{"compound": "rock-salt SrTe", "space_group": "Fm-3m", "system": "at 2 GPa", "method": "PET-MAD-S 1.6 (machine-learned potential)", "volume [Å³/atom]": 36}
{"compound": "sphalerite-type CdTe", "system": "(111) biaxial strain, ε = +2.25%", "method": "PET-OMat-S+D3(BJ) (machine-learned potential)", "volume [Å³/atom]": 36, "experiment": "unstrained CdTe (F-43m): volume 34.01 Å³/atom (diffraction)"}